First-principles data

Formula & Space group & System & Method & Result & measured \\
\hline
LiSr2CuO4 & P4/mmm & on the lattice of LiSr2AgO4 & SevenNet-l3i5 (machine-learned potential) & c44 31.81 GPa; Poisson's ratio (Voigt–Reuss–Hill average) 0.238; polycrystalline longitudinal elastic wave velocity vl 5.183 km/s; shear sound speed (polycrystalline) 3.041 km/s; Debye characteristic temperature from elastic data 412.6 K & - \\
Pb₄Sn₃S₂Te₅ & Cm & - & MACE-MPA-0 (machine-learned potential) & E_form -0.39 eV/atom & - \\
TiAg & Pm-3m & - & PBEsol & E_form 0.12 eV/atom & TiAg (P4/nmm): formation enthalpy -3.199 kJ/mol, or -0.01658 eV/atom (powder, direct synthesis calorimetry) \\
Rb3K3Cd6AsP5 & P31m & - & MS0 & calculated minimum direct band gap 0.498 eV & - \\